Computed values

## Sb₂O₃ (P6₃mc, no. 186), at 8 GPa
r²SCAN results
mean atomic volume: 12.9 Å3/atom
experimental value: Sb2O3 (Fd-3m) at ambient pressure: volume = 17.34 Å³/atom (diffraction)

## Lu₂Br₅ (P2₁/m, no. 11), +1.5% uniaxial strain along [010]
HSE06+D3(BJ) results
mean atomic volume: 27.1 Å3/atom

## InAl₃N₃Sb (Cm, no. 8)
HSE12s results
mean atomic volume: 16.1 Å3/atom

## Zr₃Pt₂Si₄ (C2/m, no. 12), -0.75% biaxial strain in the (010) plane
r²SCAN results
mean atomic volume: 16.6 Å3/atom

## SrMg₂Au₂Pb₂ (R3̄m, no. 166)
PBEsol results
mean atomic volume: 24.2 Å3/atom

## Sr₂BiTaO₆ (Fm3̄m, no. 225)
PBEsol results
mean atomic volume: 15.3 Å3/atom

## NiCo₆Ge (P6̄m2, no. 187)
SevenNet-l3i5 (machine-learned potential) results
mean atomic volume: 11.2 Å3/atom

## InBi (P4/nmm, no. 129), +1.6% biaxial strain in the (110) plane
mBEEF results
mean atomic volume: 31.6 Å3/atom
experimental value: unstrained InBi (P4/nmm): volume = 29.88 Å³/atom (diffraction)

## C₂₂H₁₈N₄O₆S₂ (P2₁/c, no. 14)
r²SCAN+D3(BJ) results
mean atomic volume: 9.7 Å3/atom
experimental value: volume = 9.99 Å³/atom (123 K, diffraction)

## BiPO₄ (I4₁/a, no. 88)
r²SCAN results
mean atomic volume: 11.7 Å3/atom
experimental value: BiPO4 (P21/m): volume = 13.44 Å³/atom (diffraction)

## Co₃Ni₂AgIn₂ (R3m, no. 160)
HSE06 results
mean atomic volume: 15.0 Å3/atom

## Cr₂PtB₂ (Immm, no. 71)
r²SCAN results
remark: not the ground state; doubtful
mean atomic volume: 10.1 Å3/atom